- titanium palladium silicide TiPdSi2 (P2_1/m, no. 11), at 3 GPa: optB88-vdW cell volume per atom 15.1 Å³/atom
- theta-tantalum(III) nitride: r2SCAN+rVV10 cell volume per atom 10.8 Å³/atom [observed: volume 10.78 Å³/atom (diffraction)]
- NaMgSb (P4/nmm), -3.6% biaxial strain in the (001) plane: PBE+D4 cell volume per atom 25.9 Å³/atom [observed: unstrained NaMgSb (P4/nmm): volume 27.57 Å³/atom (diffraction)]
- γ-trigermanium tetranitride: GGA-PBE cell volume per atom 10.3 Å³/atom